Simulation summary

1. magnesium zirconium trioxide (MgZrO₃) (#161), (112̄0) surface plane, 8.0 Å thick layer: HSE06@PBE computed band gap 5.27 eV
2. indium monophosphide (InP), (110) surface plane, 4.2 Å thick layer: HSE06@PBE computed band gap 2.38 eV; vs measured: bulk InP (F-43m): band gap = 1.35 eV (300 K)
3. Ga₂Li₂OS₃ (#7): r2SCAN computed band gap 3.55 eV
4. Al₂NP (#156): revPBE+D3(BJ) computed band gap 0.00 eV
5. scandium gallium nitride Sc₃GaN₄ (#139), (100) surface plane, 4.5 Å thick layer: HSE06 computed band gap 2.47 eV
6. hexagonal lanthanum oxysulphide: PBE computed band gap 3.08 eV
7. indium gallium aluminum arsenide InGaAlAs₃ (#156): HSE06 computed band gap 1.03 eV
8. hafnium(IV) oxide (HfO₂) (#18), (010) surface plane, 10.3 Å thick layer: HSE06@PBE computed band gap 3.89 eV; vs measured: bulk HfO2 (phase not stated): band gap = 5.68 eV
9. 1T-hafnium(IV) sulfide (#164), atomically thin sheet, 2 ML: rVV10 computed band gap 1.28 eV; vs measured: bulk HfS2 (P-3m1): band gap = 1.96 eV
10. ZrSSe (P3m1), sheet, 1 layer: LDA computed band gap 0.53 eV; vs measured: bulk ZrSSe (alloy, P-3m1): band gap = 1.32 eV (optical absorption)
11. Ba2SnTiO6 (P4/mmm): r2SCAN computed band gap 2.22 eV
12. full-Heusler AlMn₂V(110) slab, 8.2 Å thick layer: r2SCAN+rVV10 (remark: doubtful) computed band gap 0.00 eV
13. hafnium zirconium iodide HfZrI₈ (#3): HSE06 computed band gap 2.62 eV
14. CdI2-type MgI2 (P-3m1): r2SCAN+D3(BJ) computed band gap 4.14 eV
15. titanium(IV) oxide (TiO₂) (#180): WC computed band gap 3.38 eV; vs measured: TiO2 (anatase, I41/amd): band gap = 3.18 eV
16. β-GaInO₃(100) slab, 6.5 Å thick layer: PBEsol+D3(BJ) computed band gap 1.71 eV; vs measured: bulk GaInO3 (β-Ga2O3 type, C2/m): band gap = 3.3 eV (approximate)
17. indium gallium aluminum nitride InGaAl₄N₆ (#8): HSE06@PBE computed band gap 3.71 eV
18. cadmium zinc sulfide CdZnS₂ (#160), (112̄0) surface plane, 6.0 Å thick layer: HSE06@PBE computed band gap 2.99 eV
19. BaSrTi2O6 (P4/mmm): LAK computed band gap 2.37 eV; vs measured: Ba0.5Sr0.5TiO3 (alloy, Pm-3m): optical gap = 3.05 eV (film, spin-coated at 5500 rpm on Si, annealed at 850 C, Tauc plot from reflectance)
20. GeSnO4 (Cmmm): HSE06@PBE computed band gap 2.79 eV
21. gallium aluminum arsenide GaAl₂As₃ (#119), (100) surface plane, 8.0 Å thick layer: PBE+D3(BJ) computed band gap 1.11 eV
22. gallium monophosphide (GaP), (110) surface plane, 3.8 Å thick layer: HSE06@PBE computed band gap 2.56 eV; vs measured: bulk GaP (sphalerite, F-43m): band gap = 2.24 eV (298 K)
23. tantalum vanadium oxide TaVO₅ (#31): HSEsol computed band gap 3.16 eV
24. CdPbSSe(112̄0) slab (#160), 4.2 Å thick layer: r2SCAN computed band gap 2.23 eV
25. WSSe (P3m1), sheet, 3 layers: HSE06@PBE computed band gap 1.01 eV; vs measured: WSSe (P3m1): optical gap = 1.89 eV (film, 1 layer, 4 K, reflectance contrast and photoluminescence)
26. lithium scandium niobium sulfide Li₂ScNbS₄ (#10): PBE computed band gap 0.00 eV
27. Ti2SiGe (C2/m), (010) surface, 5.4 Å film: PBEsol computed band gap 0.00 eV
28. SeTeZn₂(112̄0) slab (#160), 8.4 Å thick layer: PBE0@PBE computed band gap 3.20 eV; vs measured: bulk ZnSe0.5Te0.5 (alloy, F-43m): band gap = 2.12 eV
29. Cu2CoO3 (Pmmn): PBE (remark: not the ground state) computed band gap 0.00 eV; vs measured: Cu2CoO3 (Pmmn): band gap = 1.34 eV (nanostructure, diffuse reflectance)
30. PtGe, (010) film, about 7 Å thick, with Pd for the outermost Pt: WC computed band gap 0.00 eV
31. lithium orthotellurate (Li₆TeO₆) (#148): PBEsol computed band gap 2.64 eV
32. TiTaAl₆ intermetallic (#12): PBEsol computed band gap 0.00 eV